## C15 CaRh2
BLYP results
volume: 18.9 A^3/atom

## Ti4PbSiN2 (P2/m, #10)
PBEsol results
volume: 13.6 A^3/atom

## Sc8AsPBi6 (Immm), +1% biaxial strain in the (100) plane
SevenNet-l3i5 (machine-learned potential) results
volume: 25.8 A^3/atom

## HfSiSe (P4/nmm, #129)
r2SCAN results
remark: doubtful: it relaxed to a cell whose proportions differ from the given one's by over 8%
volume: 19.2 A^3/atom
expt.: volume = 18.27 Å³/atom (diffraction)

## SrHg2Ga2 (P4/nmm, #129), (110)-plane biaxial strain: -2%
r2SCAN results
volume: 23.3 A^3/atom

## stannite Cu2HgSnSe4 (I-42m), -1.2% biaxial strain in the (001) plane
PBEsol results
volume: 24.1 A^3/atom
expt.: unstrained Cu2HgSnSe4 (I-42m): volume = 24.25 Å³/atom (diffraction)

## AgCuAuSn (Pmmm, #47)
rVV10 results
volume: 18.4 A^3/atom

## trigonal BaSi2 (P-3m1), +0.75% biaxial strain in the (11-20) plane
MS1 results
volume: 26.0 A^3/atom
expt.: unstrained BaSi2 (P-3m1): volume = 25.20 Å³/atom (diffraction)

## Al5Ni4 (I4/mmm, #139)
SevenNet-l3i5 (machine-learned potential) results
volume: 12.6 A^3/atom

## ScCr4C4 (I4/m), +1% uniaxial strain along [110]
PBEsol results
volume: 10.0 A^3/atom

## Ir2CuAl (P4/mmm, #123)
PET-OMat-S (machine-learned potential) results
volume: 13.4 A^3/atom

## Ta4C3P (R-3m)
HSE06 results
volume: 12.2 A^3/atom